Computed values

- Pb1 S4 Sb2 in R-3m, No. 166: sX-LDA calculated minimum direct energy gap 0.691 eV; vs expt.: Pb1 S4 Sb2 (zinkenite, F5_6 orthorhombic, Pnma): band gap 1.13 eV (300 K, photoconductivity spectra)
- silver(I) cyanide in P6mm, No. 183: GW (G0W0 from r2SCAN) calculated minimum direct energy gap 3.677 eV
- Al1 Ga4 P6 Sc1 in P3m1, No. 156: DD-RSH-CAM calculated minimum direct energy gap 2.601 eV
- scheelite-type scandium orthovanadate in I4₁/a, No. 88: HISS calculated minimum direct energy gap 4.947 eV; vs expt.: ScVO4 (I41/amd): optical gap 3.49 eV (77 K, lowest band of the luminescence excitation spectrum)
- zinc-blende BeSe in F-43m, at 10 GPa: hybrid DFT (HSE06) calculated minimum direct energy gap 6.030 eV; vs expt.: BeSe (zincblende, F-43m) at ambient pressure: smallest direct gap 5.5 eV (direct gap at zone centre)
- magnesium monosulfide in Pmmn, No. 59, on the lattice of MgSe: WC calculated minimum direct energy gap 2.717 eV
- ordered Ga₀.₅Al₀.₅N in R-3m, No. 166, at 8 GPa: hybrid DFT (HSE06) calculated minimum direct energy gap 4.611 eV
- ordered Mg₀.₅Cd₀.₅S₀.₂₅Te₀.₇₅ in Cm, No. 8: DD-r2SCANH calculated minimum direct energy gap 2.575 eV
- ordered Hg₀.₂₅Mg₀.₇₅S in R3m, No. 160: HLE16 calculated minimum direct energy gap 2.369 eV
- cubic antiperovskite Mg₃NAs: DFT (r2SCAN) calculated minimum direct energy gap 2.082 eV
- Ag2 S3 Si1 in Cc, No. 9, -2% uniaxial strain along [010]: hybrid DFT (HSE06) calculated minimum direct energy gap 2.494 eV, strain energy Es 1.625 meV per atom, σ_uniaxial (tensile > 0) -1.177 GPa
- stannous iodide in P3m1, No. 156, +3.38% shear strain between [0001] and [1-100]: hybrid DFT (HSE06) calculated minimum direct energy gap 2.322 eV; vs expt.: SnI2 (layered 2H-PbI2 type (1T) monolayer, P-3m1): band gap 2.9 eV (monolayer, film, scanning tunnelling spectroscopy)
- Pb1 S2 Se2 Si1 in C2, No. 5: DD-PBE0 calculated minimum direct energy gap 1.425 eV
- ordered In₀.₅Ga₀.₅N in P-4m2, No. 115, -1% biaxial strain in the (100) plane: hybrid DFT (HSE06) calculated minimum direct energy gap 1.407 eV; vs expt.: In0.5Ga0.5N (alloy, wurtzite, P63mc): band gap 1.75 eV (film, 295 K, optical absorption)
- KGaO2 in P63/mmc: HISS calculated minimum direct energy gap 6.258 eV
- Cd2SiSeS3 in P1: DD-r2SCANH calculated minimum direct energy gap 3.523 eV
- ordered In₀.₂Al₀.₈N in Imm2, No. 44: hybrid DFT (HSE06) calculated minimum direct energy gap 3.434 eV; vs expt.: In0.2Al0.8N (alloy, P63mc): band gap 4.24 eV (film, along c, 300 K, spectroscopic ellipsometry)
- Al4 In3 P7 in R3m, No. 160: hybrid DFT (HSE06) calculated minimum direct energy gap 2.608 eV
- ε-indium(II) selenide: DD-RSH-CAM calculated minimum direct energy gap 1.504 eV; vs expt.: band gap 1.31 eV (4 K, near-band-edge photoluminescence peak)
- silicon monophosphide in R3m, No. 160, at 4 GPa: HSE12s (remark: doubtful: the gap is so narrow that the bands may be crossed or inverted) calculated minimum direct energy gap 2.464 eV; vs expt.: SiP (Cmc21) at ambient pressure: band gap 1.71 eV
- α-ZnP2 in P43212, +3% biaxial strain in the (001) plane, other dimensions held: DFT-LDA calculated minimum direct energy gap 1.335 eV; vs expt.: unstrained ZnP2 (P41212): smallest direct gap 2.46 eV (optical spectra)
- stannite Cu₂HgSiTe₄, +1% biaxial strain in the (110) plane: hybrid DFT (HSE06) calculated minimum direct energy gap 0.796 eV, strain energy Es 1.663 meV per atom, average of the two in-plane principal stresses (tension taken as positive) 0.946 GPa
- C6 Cs2 N6 Os1 Zn1 in Fm-3m, No. 225: DFT (r2SCAN) calculated minimum direct energy gap 4.849 eV
- ordered AlP₀.₇₅Sb₀.₂₅ in Amm2, No. 38, -3.6% uniaxial strain along [100], other dimensions held: hybrid DFT (HSE06) calculated minimum direct energy gap 0.701 eV